compound	space group	case	theory	remark	result	measured
tetragonal FeV	P4/mmm, tetragonal	-	DFT-PBEsol	-	average volume per atom 11.7 Å³ per atom	FeV (Pm-3m): volume = 12.32 Å³/atom (diffraction)
tetragonal Bi4Ta3	I4/mmm, tetragonal	-	DFT-PBEsol	-	density of states within about 0.2 eV of the Fermi energy 0.902 states/eV per atom	-
SnSe2	R-3m	+1% uniaxial strain along [11-20]	rev-vdW-DF2	-	density of states within about 0.2 eV of the Fermi energy 0.202 states/eV per atom; average band velocity magnitude at EF 2.414 10⁵ m/s; strain energy Es 0.682 meV per atom; longitudinal stress in uniaxial tension (+) or compression (−) 0.782 GPa	-
zinc-blende CdSe	F-43m	+1.6% biaxial strain in the (110) plane	SCAN	-	average volume per atom 28.9 Å³ per atom	unstrained CdSe (P63mc): volume = 28.05 Å³/atom (diffraction)
Ni5AgCu4In2	Cm	-	DFT-PBEsol	-	average volume per atom 12.7 Å³ per atom	-
monoclinic AsFeO4	C2, monoclinic	on the lattice of FePO4	DFT-PBEsol	doubtful	effective mass of electrons 4.15 m_0	-
tetragonal MnPd5Si	P4/mmm, tetragonal	-	MACE-MPA-0 (machine-learned potential)	-	shear modulus (VRH average) 62.19 GPa; VRH Young's modulus 163.9 GPa; second-order elastic constant C11 210.3 GPa; second-order elastic constant C12 125.5 GPa; second-order elastic constant C13 112.2 GPa; second-order elastic constant C33 227.8 GPa	-
SnCd2S2Se	I4mm	+0.75% biaxial strain in the (110) plane	DFT-HSE06	-	density of states within about 0.2 eV of the Fermi energy 0.082 states/eV per atom	-
Hf3ZrFe4	P4/mmm	+1.12% shear strain between [110] and [001]	DFT-r2SCAN	-	density of states within about 0.2 eV of the Fermi energy 0.249 states/eV per atom; strain energy Es 0.480 meV per atom; tangential stress 0.890 GPa	-
PbMoSe3Te	Pm	-	DFT-HSE06	-	computed band-gap energy 0.00 eV	-
B2 W0.5Mo0.5	-	-1% biaxial strain in the (001) plane	DFT (LDA)	-	density of states within about 0.2 eV of the Fermi energy 0.524 states/eV per atom; average band velocity magnitude at EF 6.618 10⁵ m/s; strain energy Es 6.122 meV per atom; half-trace of the in-plane stress tensor (compression negative) -6.112 GPa	-
C6H8F4Hg2N2	P-1	-	r2SCAN+D3(BJ)	-	average volume per atom 9.8 Å³ per atom	-
tetragonal GeMn2Se4	I-42m, tetragonal	-	DFT-r2SCAN	doubtful: it relaxed to a cell whose proportions differ from the given one's by over 8%	average volume per atom 26.4 Å³ per atom	GeMn2Se4 (Pnma): volume = 23.35 Å³/atom (diffraction)
triclinic C26H10F2N4S2	P-1, triclinic	at 1 GPa	LAK	-	computed minimum direct energy gap 0.583 eV	-
YHfN2	R-3m	-	PET-OMat-S (machine-learned potential)	-	compression modulus 202 GPa	-
β-InSe	P63/mmc, hexagonal	+2% biaxial strain in the (0001) plane, other dimensions held	rev-vdW-DF2	-	lowest optical phonon frequency at Γ (imaginary shown as negative) 18.72 1/cm	-